Computed values

Ca2TiSiO6 [P4/mmm, No. 123], P4/mmm atomic arrangement with 67% mixed pairs; rigid-ion Morse (force field); cell volume per atom 10 Å³ per atom [experiment: Ca2TiSiO6 (Fm-3m): volume = 10.17 Å³/atom (diffraction)]
In3Ga [Cmmm], -3% biaxial strain in the (100) plane; r2SCAN meta-GGA; a 6.601 angstrom; lattice constant b 9.304 angstrom; c 3.125 angstrom; crystallographic density Dx 7.167 g/cm³; mean nearest-neighbor separation 3.125 angstrom; minimum distance from In to its nearest neighbors 3.125 angstrom
HfS3 [P2_1/m, No. 11], uniaxial strain ∥ [001]: -3%, transverse dimensions constant; PBE+D3(BJ); mean nearest-neighbor separation 2.327 angstrom; minimum distance from Hf to its nearest neighbors 2.567 angstrom; longest Hf bond length in the first coordination shell 2.672 angstrom
CuSe [P63mc]; DFT-LDA; electronic DOS in a window of about ±0.2 eV centered on the Fermi energy 0.665 states/eV per atom; average Fermi velocity 5.294 10⁵ m/s; total energy with respect to the P63/mmc structure 0.64 meV/atom
hexagonal RbNiF3 [P6_3/mmc, No. 194]; PBE+U; largest local spin magnetic moment μ_spin 1.830 μB
Hf2ZrNbO8 [Amm2], -0.5% biaxial strain in the (010) plane; rev-vdW-DF2 (remark: doubtful: the average over energy may be far from the value at the Fermi level itself, and can even change the other way); electronic DOS in a window of about ±0.4 eV centered on the Fermi energy 0.305 states/eV per atom
MgGeN2 [P21/c], +1% biaxial strain in the (010) plane; PET-OMAD-S (machine-learned potential); cell volume per atom 13 Å³ per atom
TaMoS4 [P-6m2, No. 187], (0001)-plane biaxial strain: -2.4%; PBE+D3(BJ); cell volume per atom 17 Å³ per atom
ordered Si0.5Ge0.5 [Pmm2, No. 25]; PET-MAD-S 1.6 (machine-learned potential) (remark: without LO-TO splitting); ω_max(Γ) 473 cm^-1 [experiment: Si0.5Ge0.5 (diamond-type random alloy, Fd-3m): highest zone-centre phonon = 490 cm⁻¹ (film, 300 K, Raman scattering)]
CdPbO2, sheet, -2% biaxial strain in its plane; MS2 (remark: doubtful); CBM depth below vacuum 2.6 eV
W2Ti2S3Se5 [P3m1, No. 156]; GFN1-xTB (tight binding) (remark: without LO-TO splitting); ω_max(Γ) 403 cm^-1
InI [P6_3/mmc, No. 194]; SCAN; calculated VBM–CBM gap 2.4 eV